First-principles data

## C1 Si7 in Pmm2, orthorhombic, In substituting for C (In$_{C}$), site fraction 1/4
r2SCAN results
substitution energy: 0.2 eV

## chalcopyrite copper indium diselenide, (110) surface plane, 8.2 Å thin film
r2SCAN results
calculated bandgap energy: 0.9 eV
experiment: bulk CuInSe2 (I-42d): band gap 1.04 eV (298 K)

## In6 S2 Se3 Te1, isolated sheet
PET-OMAD-S (machine-learned potential) results
ΔE$_{mix}$ vs. isostructural 2D In$_3$Se$_2$S and 2D In$_3$Te$_2$S: -2.301 meV per atom

## MgInAl2Si2 in Pmn21, (100) surface, 7.9 Å film
LDA results
density of states N(E) averaged over approximately E$_F$ ± 0.2 eV: 0.428 states/eV per atom

## rutile GeO2 in P42/mnm, (001) surface, 5.8 Å film
LDA results
calculated bandgap energy: 2.3 eV
experiment: bulk GeO2 (rutile, P42/mnm): band gap 4.68 eV (10 K, optical absorption)

## As2 Ga3 P1 in P6$_3$mc, hexagonal
PBE+D3 results
calculated E$_g$ (direct): 0.845 eV

## Ti3AlC in R-3m, P substituting for C, 1 in 7
PET-MAD-S 1.6 (machine-learned potential) results
substitution energy: 1.3 eV

## MnP-type nickel germanide, (010) surface plane, 5.1 Å thin film
LDA results
calculated bandgap energy: 0.0 eV

## PbSnTe2 in R-3m, (11-20) surface, 9.2 Å film
HSE06 results
conduction band minimum below the vacuum level: 3.8 eV

## Cd1 S1 Se2 Zn2 in Cm, monoclinic
GLLB-SC results
calculated bandgap energy: 1.9 eV

## Ba2HfO4 in I4/mmm, (001) surface, 13.5 Å film
PBE results
surface formation energy: 0.5 J m-2

## As1 Ga3 Sb2 in Imm2, orthorhombic, (100) surface plane, 6.4 Å thin film
PBE results
surface formation energy: 0.5 J m-2

## Al2 As1 P1 in R3m, rhombohedral
PBEsol results
V/N: 22 Å³ per atom

## β-AlGaO$_3$, (100) surface plane, 15.7 Å thin film
PBE results
E$_{vac}$ − E$_{VBM}$: 6.9 eV

## Al6 Ta1 Ti1 in Cmmm, orthorhombic, neutral vacancy on the Al sublattice (V$_{Al}$) (site 2 of 3), 32 atoms per supercell, pure elements as reference
PET-OMAD-S (machine-learned potential) results
E$_f$: 2.3 eV

## fcc magnesium, (311) surface plane, 9.5 Å thin film
r2SCAN+D4 results
WF: 3.7 eV
experiment: Mg (phase not stated): work function 3.66 eV (polycrystal or average over low-index faces)